Simulation summary

formula & symmetry & theory & remark & bulk modulus K [GPa] & observed \\
\hline
La4RuZn2 & C2/m & PET-OMAD-S (machine-learned potential) & - & 54 & - \\
SnAg$_{8}$ & I4/mmm & DFT (PBEsol) & - & 111 & - \\
Al$_{8}$P$_{5}$Bi$_{3}$ & Pm & MACE-MPA-0 (machine-learned potential) & - & 70 & - \\
In$_{2}$Pd$_{2}$RuMg$_{3}$Ge & Amm2 & PET-OMat-S (machine-learned potential) & - & 84 & - \\
AgIn2BiTe2 & I-4m2 & DFT (PBEsol) & - & 41 & - \\
Y5CS5 & C2/m & DFT (PBEsol) & - & 87 & - \\
LaAg8Zn4 & I4/mmm & MACE-MPA-0 (machine-learned potential) & - & 76 & - \\
NaRb$_{2}$As & P6$_{3}$/mmc & DFT (PBEsol) & - & 15 & - \\
PtRhRu$_{2}$ & P4mm & PET-MAD-S 1.6 (machine-learned potential) & - & 258 & - \\
NbTaO$_{5}$ & Cm & MACE-MPA-0 (machine-learned potential) & - & 67 & - \\
RuMoTi$_{2}$Sr$_{4}$O$_{12}$ & I4/mmm & HSE12s & - & 191 & - \\
Ru$_{3}$Ba$_{4}$O$_{10}$ & Cmce & DFT (PBEsol) & doubtful & 113 & bulk modulus 113.3 GPa (X-ray diffraction to 5.4 GPa) \\
InAuSb & P3m1 & PET-OMAD-S (machine-learned potential) & - & 59 & - \\
AlAgSiTe$_{4}$ & I-4 & HSE06 hybrid DFT & - & 28 & - \\
Ir2CoPt & P4mm & DFT (PBEsol) & - & 308 & - \\
SrGe$_{2}$O$_{5}$ & P-1 & MACE-MPA-0 (machine-learned potential) & - & 118 & - \\
CdIn2SiAs4 & I-42m & HSE06 hybrid DFT & - & 60 & - \\
CsBrF & I4/mmm & DFT-LDA & - & 28 & - \\
Cu$_{2}$Au$_{3}$Ge & P4/mmm & DFT (PBEsol) & - & 142 & - \\
silicon(IV) sulfide & P2$_{1}$/c & DFT-LDA & - & 22 & - \\
AlGa$_{4}$Sc$_{3}$As$_{8}$ & Pm & PET-OMat-S (machine-learned potential) & - & 56 & - \\
VHf$_{2}$N$_{3}$ & P-3m1 & DFT (PBEsol) & doubtful & 287 & - \\
In$_{6}$Rh$_{4}$La & I-42m & PET-MAD-S 1.6 (machine-learned potential) & - & 104 & - \\
MnTl$_{2}$SiSe$_{4}$ & I-42m & DFT (PBEsol) & not the ground state & 32 & - \\
ZrLiCsF$_{6}$ & P312 & DFT (PBEsol) & - & 23 & - \\
PtNiTi$_{2}$Ge$_{2}$ & P-4m2 & DFT (PBEsol) & - & 163 & - \\
Pt$_{3}$Ni$_{5}$Zr & Imm2 & SevenNet-0 (machine-learned potential) & - & 213 & - \\
Ag3Rb2CsAsP & R3m & PET-OMat-S (machine-learned potential) & - & 17 & - \\
NaTeAsO$_{5}$ & P-1 & MACE-MPA-0 (machine-learned potential) & - & 31 & - \\
Mn$_{9}$Si$_{2}$Ge & P-3m1 & PET-OMat-S (machine-learned potential) & - & 130 & - \\
Co$_{5}$WTi$_{5}$Ta & Imm2 & MACE-MPA-0 (machine-learned potential) & - & 185 & - \\
Pd$_{4}$CaSr$_{3}$P$_{4}$ & Pmm2 & DFT (PBEsol) & - & 84 & - \\